First-principles data

hexagonal FeGe (P6/mmm, hexagonal) by r2SCAN => cell volume per atom 14.7 Å^3/atom; vs experiment: FeGe (P213): volume 12.89 Å³/atom (diffraction)
monoclinic Na2CdSnS4 (C2, monoclinic) by PBEsol => cell volume per atom 26.3 Å^3/atom
orthorhombic CsSmGeSe4 (P212121, orthorhombic) by HSE06+D3 => cell volume per atom 29.7 Å^3/atom; vs experiment: volume 31.04 Å³/atom (298 K, diffraction)
tetragonal BaCuSF (P4/nmm, tetragonal) by r2SCAN => cell volume per atom 19.0 Å^3/atom